Ti2PdNiSi4 (No. 6) (-2.4% uniaxial deformation along [010]) was studied in BEEF-vdW, where its density of electronic states g(E) within roughly 0.2 eV on either side of the Fermi level equals 0.438 states/eV per atom, its strain energy per atom equals 1.270 meV per atom and its stress along the uniaxial loading direction (positive for tension) equals 0.264 GPa.
In experiments on unstrained ZnS (P63mc), the hole mass is 1.4 m_e (along c, top). Within r²SCAN+D3(BJ), wurtzite zinc(II) sulfide (+1.2% shear deformation between [1-100] and [11-20]) is found to have a hole effective mass mh* harmonically averaged over directions of 0.449 m0, a strain energy per atom of 0.304 meV per atom and a shear stress τ of 0.423 GPa.
Within r²SCAN, Pt2CoRu5Al8 (I4/mmm) (+1% biaxial strain in the (100) plane) is found to have a density of electronic states g(E) within roughly 0.4 eV on either side of the Fermi level of 0.453 states/eV per atom, a strain energy per atom of 3.440 meV per atom and a direction-averaged in-plane stress σip (positive for tension) of 4.104 GPa.
MnPt5Ga4 (No. 123) was studied in WC, where its calculated band gap equals 0.00 eV.
Experiment gives unstrained Fe3Ge (Pm-3m) an ordered moment of 2.2 μB (for Fe, magnetization and Mossbauer spectroscopy). Within PBEsol+SOC, L12 Fe3Ge (under uniaxial strain of +2% in the [001] direction, other dimensions fixed) is found to have a density of electronic states g(E) within roughly 0.2 eV on either side of the Fermi level of 0.789 states/eV per atom, a largest atomic spin magnetic moment of 2.152 Bohr magnetons and a maximum absolute m_orb over all atomic sites of 0.064 Bohr magnetons.
Within PET-OMat-S (machine-learned potential), Li7Cu (C2/m) is found to have a mean atomic volume of 17.6 Å³/atom.
Within HSE, Hf2Zr2C3O (R-3m) (at 10 GPa) is found to have a calculated band gap of 0.00 eV.
Measurements on SiS2 (Ibam) find a density of 2020 kg/m³ (298 K). silicon(IV) sulfide (SiS2) (No. 140) was studied in HSE06+D3, where its mass density equals 1.779 g/cm3, its average nearest-neighbor distance equals 2.126 Å, its unit-cell parameter a equals 7.864 Å, its cell parameter along the c axis equals 5.568 Å and its average distance from the S site to its 2 nearest neighbors equals 2.126 Å.
Y2RuPt3Si4 (No. 115) was studied in r²SCAN, where its mass density equals 9.614 g/cm3, its average nearest-neighbor distance equals 2.564 Å, its unit-cell parameter a equals 4.121 Å, its cell parameter along the c axis equals 9.930 Å and its average distance from the Ru site to its 4 nearest neighbors equals 2.428 Å.
Co3NiAl6 (No. 38) was studied in GGA-PBEsol, where its density of electronic states g(E) within roughly 0.2 eV on either side of the Fermi level equals 0.483 states/eV per atom, its spin polarisation in the vicinity of the Fermi level equals -3.35 % and its largest atomic spin magnetic moment equals 0.553 Bohr magnetons.
Within HSE, Mg2Zn5S7 (No. 160) is found to have a mean atomic volume of 20.7 Å³/atom.
MgBePbSiAs4 (No. 5) was studied in GGA-PBEsol (remark: doubtful: the gap is so narrow that the bands may be crossed or inverted), where its calculated direct band gap equals 0.233 eV.